Simulation summary

Mg4VO5 in I4/m / r²SCAN+U / crystallographic density D$_x$ 3.99 g/cm^3 / energy relative to competing phases 12 meV atom⁻¹
Fe5CoB2 in C2/m / DFT (r2SCAN) / maximum local moment m$_{max}$ 2.91 μ_B / net magnetization 2.09 T / absolute value of the spin polarization at E$_F$ 18 % / energetic preference for ferromagnetism over the lowest-lying alternative ordering 49 meV per magnetic atom
YBiTe3 in P21/m / hybrid DFT (HSE06) / computed minimum direct band gap 0.45 eV
Na2Al2O(BO3)2 in P312 / r²SCAN+rVV10 / mean atomic volume 12 Å3/atom [experimental value: Na2Al2O(BO3)2 (P-31c): volume = 11.78 Å³/atom (diffraction)]
orthorhombic silver permanganate in Imma, No. 74 / DFT (r2SCAN) / crystallographic density D$_x$ 4.71 g/cm^3 / cohesive energy (E$_{coh}$) 3.88 eV per atom [experimental value: AgMnO4 (P21/c): density = 4.4 g/cm³]
trigonal Li$_2$Sr$_4$Mg$_6$N$_7$ in P3m1, No. 156 / DFT (r2SCAN) / formation energy per atom -0.8 eV per atom
K2AgCrTe2 in Pccm / DFT (r2SCAN) / crystallographic density D$_x$ 4.53 g/cm^3 / energy relative to competing phases 91 meV atom⁻¹ / cohesive energy (E$_{coh}$) 2.78 eV per atom
trigonal Pb$_2$MgF$_6$ in P-3m1, No. 164 / hybrid DFT (HSE06) / mean atomic volume 13 Å3/atom
Ra2AcBiO6 in Fm-3m / DFT (PBEsol) / computed band gap 2.1 eV
monoclinic CrVTeBr$_3$ in Pm, No. 6 / r²SCAN+U+rVV10 / mean atomic volume 25 Å3/atom
tetragonal LiMn$_4$Al$_8$ in I4/mmm, No. 139 / DFT (r2SCAN) / formation energy per atom -0.2 eV per atom
trigonal CsAu$_3$S$_2$ in P-3m1, No. 164 / HSE06 under pressure (with r²SCAN+rVV10's cells and pressures) / change in the lowest direct HSE06 energy gap per unit volumetric strain 4.71 eV
hexagonal CsVCl3 in P63/mmc / hybrid DFT (HSE06) / computed band gap 4.4 eV
FeO2 in P2/c / DFT (r2SCAN) / formation energy per atom -1.4 eV per atom
NaHoS2 in R-3m / DFT (r2SCAN) / mean atomic volume 22 Å3/atom [experimental value: volume = 22.39 Å³/atom (293 K, diffraction)]
hexagonal AlNbN$_2$ in P6$_3$/mmc, No. 194 / TASK / computed difference between the minimum direct gap and the fundamental gap with the TASK functional 0.34 eV